Y3Ni6N (space group Pm, monoclinic) was studied in DFT (r2SCAN) (remark: the magnetic order is undecided), where its magnetic moment equals 0.13 μB per atom.

In experiments on SnS (Pnma), the volume is 24.19 Å³/atom (diffraction). orthorhombic SnS (space group Pnma, orthorhombic) (no spin) was studied in r²SCAN+rVV10, where its volume equals 24.6 Å³ per atom.

Within DFT (r2SCAN), Li5NbO4 (space group P63/mmc, hexagonal) is found to have a formation energy of -1.95 eV per atom.

HgThTe2 (space group Fm-3m, cubic) was studied in r²SCAN+rVV10, where its volume equals 28.8 Å³ per atom.

Sc2VON2 (space group P-3m1, trigonal) was studied in DFT (r2SCAN), where its theoretical least direct gap equals 0.71 eV.

BaAgSb (space group P-62m, hexagonal) was studied in r²SCAN+rVV10, where its magnetic moment equals 0.00 μB per atom.

Ti2Ga2N (space group R-3m, rhombohedral) was studied in DFT (r2SCAN), where its formation energy equals -1.03 eV per atom.

Ba2SnMo2N4 (space group Cmcm, orthorhombic) was studied in DFT (r2SCAN) (remark: the magnetic order is undecided), where its largest atomic moment equals 0.21 μB, its magnetisation equals 0.07 T, its size of the spin polarisation at Fermi level equals 8 % and its lead of parallel spins over the best other order equals 1 meV per magnetic atom.